{"formula": "Ge2BiGaTe5", "sg": "Cm", "xc": "LAK", "remark": "doubtful: it includes the strain energy of another functional's geometry", "formation enthalpy [eV/atom]": -0.02}
{"formula": "MgCd2ZnS4", "sg": "P-42m", "xc": "PET-OMat-S+D3(BJ) (machine-learned potential)", "transverse elastic wave velocity in the polycrystal [km s⁻¹]": 2.253, "Debye temperature from elastic constants [K]": 265.7}
{"formula": "Cd4Zn4S7Se", "sg": "P3m1", "xc": "PET-OMat-S+D3(BJ) (machine-learned potential)", "lowest optical-branch frequency at the BZ center (negative for an imaginary mode) [cm-1]": 17.39}
{"formula": "ScAlRu2", "sg": "Fm-3m", "xc": "vdW-DF3-opt2", "DOS near EF (about ±0.4 eV) [states/eV per atom]": 0.937, "excess enthalpy over a mechanical mixture of Pm-3m ScRu and Pm-3m AlRu [meV per atom]": 26.18}
{"formula": "MgMnCo2", "sg": "P4/mmm", "case": "-1.5% biaxial strain in the (001) plane", "xc": "PBEsol", "lowest optical-branch frequency at the BZ center (negative for an imaginary mode) [cm-1]": 196.8}
{"formula": "L12 NbZn3", "sg": "Pm-3m", "xc": "r2SCAN", "remark": "without LO-TO splitting", "maximum zone-center phonon frequency (no LO-TO splitting) [cm-1]": 248}
{"formula": "C7Ge4Si", "sg": "P3m1", "xc": "GFN1-xTB (tight binding)", "lowest optical-branch frequency at the BZ center (negative for an imaginary mode) [cm-1]": 47.04}
{"formula": "Cs2Au6Se3S", "sg": "Cm", "xc": "PET-MAD-S 1.6 (machine-learned potential)", "remark": "without LO-TO splitting", "maximum zone-center phonon frequency (no LO-TO splitting) [cm-1]": 318}
{"formula": "InGa2Al3Sb6", "sg": "P3m1", "xc": "PBEsol", "elastic stiffness coefficient c44 [GPa]": 21.61, "Poisson's ratio (Voigt–Reuss–Hill average)": 0.276, "estimated Vickers hardness (empirical correlation) [GPa]": 4.018, "speed of sound (longitudinal, polycrystalline) [km s⁻¹]": 4.168, "transverse elastic wave velocity in the polycrystal [km s⁻¹]": 2.320, "Debye temperature from elastic constants [K]": 248.0}
{"formula": "LiNbTeO6", "sg": "R3", "xc": "PBEsol", "remark": "without LO-TO splitting", "maximum zone-center phonon frequency (no LO-TO splitting) [cm-1]": 871}
{"formula": "SrSb2Sc2O7", "sg": "R32", "xc": "AM05", "calculated smallest valence-to-conduction band gap at the same k-point [eV]": 3.841}
{"formula": "MgCd5Se4Te2", "sg": "P3m1", "xc": "PBEsol+U", "cell volume per atom [Å³/atom]": 29.9}
{"formula": "Ta2AlCo5", "sg": "C222", "xc": "PET-OMat-S (machine-learned potential)", "bulk elastic modulus [GPa]": 202}
{"formula": "HfScZn2", "sg": "Fm-3m", "xc": "LDA", "cell volume per atom [Å³/atom]": 16.9}
{"formula": "Mn6InGaC2", "sg": "Fm-3m", "case": "-1% strain applied along the [001] axis", "xc": "PBEsol", "calculated band gap [eV]": 0.00}
{"formula": "NaCaLuH6", "sg": "P-6", "case": "-1.5% biaxial strain in the (0001) plane", "xc": "r²SCANh", "calculated smallest valence-to-conduction band gap at the same k-point [eV]": 4.811}
{"formula": "Ti3S4Se2", "sg": "P3m1", "xc": "LDA", "remark": "doubtful: it includes the strain energy of another functional's geometry", "formation enthalpy [eV/atom]": -1.35}
{"formula": "Na2TlBiBr6", "sg": "R3", "xc": "PBEsol", "elastic stiffness coefficient c33 [GPa]": 21.30, "elastic stiffness coefficient c44 [GPa]": 6.79, "highest Γ-point phonon frequency of the simulation cell [cm-1]": 158.9, "Poisson's ratio (Voigt–Reuss–Hill average)": 0.360, "speed of sound (longitudinal, polycrystalline) [km s⁻¹]": 2.208, "transverse elastic wave velocity in the polycrystal [km s⁻¹]": 1.033}
{"formula": "CaNiPdSi2", "sg": "I-4m2", "xc": "PET-OMat-S (machine-learned potential)", "remark": "without LO-TO splitting", "maximum zone-center phonon frequency (no LO-TO splitting) [cm-1]": 367}
{"formula": "AgMnO2", "sg": "C2/m", "xc": "r2SCAN", "remark": "not the ground state; without LO-TO splitting", "maximum zone-center phonon frequency (no LO-TO splitting) [cm-1]": 640}
{"formula": "CoSn2", "sg": "I4/mcm", "case": "+1.5% strain applied along the [110] axis", "xc": "CHGNet 0.3.0 (machine-learned potential)", "lowest optical-branch frequency at the BZ center (negative for an imaginary mode) [cm-1]": 12.70}
{"formula": "Be3MgSeTe3", "sg": "R3m", "case": "-1.6% strain applied along the [0001] axis", "xc": "r²SCAN-L", "calculated band gap [eV]": 1.93}
{"formula": "HfZrTi2S8", "sg": "P3m1", "case": "-1% strain applied along the [11-20] axis", "xc": "HSE06+D3(BJ)", "calculated smallest valence-to-conduction band gap at the same k-point [eV]": 1.224}
{"formula": "Rb2TlSbO4", "sg": "Imm2", "xc": "r2SCAN", "cell volume per atom [Å³/atom]": 22.3}
{"formula": "Sb4GaP4As", "sg": "Imm2", "xc": "LDA", "DOS near EF (about ±0.2 eV) [states/eV per atom]": 0.327}
{"formula": "PdSnS4", "sg": "C2/m", "xc": "PBEsol0", "calculated band gap [eV]": 1.67}
{"formula": "Mg2BC2", "sg": "I4/mmm", "xc": "MS-B86bl", "cell volume per atom [Å³/atom]": 11.8}
{"formula": "BaRh2GaAs", "sg": "I4mm", "xc": "HISS+SOC", "cell volume per atom [Å³/atom]": 21.0}
{"formula": "rock-salt TiC", "sg": "Fm-3m", "case": "+2% uniaxial strain along [111]", "xc": "GFN1-xTB (tight binding)", "cell volume per atom [Å³/atom]": 9.9, "lab value": "unstrained TiC (Fm-3m): volume = 10.13 Å³/atom (diffraction)"}
{"formula": "Sr2Ga3Al", "sg": "Cm", "xc": "N12", "formation enthalpy [eV/atom]": -0.40}
{"formula": "Sr2K2NiO2S2", "sg": "I4/mmm", "case": "cell parameters taken from Sr2K2NiO2Se2", "xc": "PBEsol+U", "maximum site-projected spin moment [Bohr magnetons]": 1.781}
{"formula": "WGeSi", "sg": "I4mm", "xc": "LDA", "bulk elastic modulus [GPa]": 220}